{"formula": "Ag₂BaGeSe₄", "sg": "I4̄2m, tetragonal", "xc": "LDA", "calculated band gap Eg [eV]": 0.0, "lab value": "Ag2BaGeSe4 (orthorhombic, I222): band gap 1.57 eV"}
{"formula": "Bi₂HgAgSr₂", "sg": "P3m1, trigonal", "case": "biaxially strained by -0.75% in the (0001) plane", "xc": "LDA", "DOS within ~0.4 eV of EF [states/eV per atom]": 0.259}
{"formula": "Ni₂ZrSi₂", "sg": "I4/mmm, tetragonal", "case": "biaxially strained by +1% in the (100) plane", "xc": "GGA-PBEsol", "cell volume per atom [Å^3/atom]": 14, "lab value": "unstrained Ni2ZrSi2 (I4/mmm): volume 13.61 Å³/atom (diffraction)"}
{"formula": "Fe3GaN", "sg": "Cmcm", "case": "+0.5% biaxial strain in the (001) plane", "xc": "PBEsol+DMFT", "max. long-lived d moment (PM state) [Bohr magnetons]": 1.730, "maximum instantaneous local moment of a d shell [Bohr magnetons]": 2.305, "quasiparticle mass enhancement 1/Z": 3.542}